DFT results

Crystal	Symmetry	System	Theory	Remark	Result	lab value
Ca2NiPdO6	R-3	R-3 order with 100% unlike pairs	PBEsol+U	doubtful: it includes the strain energy of another functional's geometry	total energy with respect to the R3-ordered phase 1.667 meV atom⁻¹	-
CdClI	P-1, #2	Cm-ordered, unlike-pair fraction 58%	r²SCAN+D3(BJ)	-	unit cell dimension a 4.089 Å; b lattice parameter 6.900 Å; c-axis length 8.174 Å; theoretical density 4.807 g/cc; mean nearest-neighbour (NN) spacing 2.759 Å	-
thiourea phase V (CH4N2S)	-	under an applied pressure of 2 GPa	r²SCAN+D3(BJ)	doubtful	harmonic mean of the directional hole effective masses 1.095 m₀	-
chalcopyrite zinc germanium arsenide	-	-	vdW-DF-C09	-	V/N 23 Å³/atom	volume 22.40 Å³/atom (diffraction)
La2AsBi	Imma	-	PBEsol	-	E_f -1.3 eV atom⁻¹	-
Sc6IrCo5	Cmmm, #65	-	r2SCAN	doubtful	wavenumber of the lowest-lying optical phonon at the Brillouin zone centre (negative if imaginary) 109.7 cm^-1	-
beta-molybdenum monoboride	Cmcm, #63	+1% (100) biaxial strain, out-of-plane dimension fixed	PBEsol	-	computed band gap 0.0 eV	unstrained MoB (β, Cmcm): band gap 0 eV (metallic, no gap)
LaYTa2O8	I-4	-	HSE06	-	E_f -3.4 eV atom⁻¹	-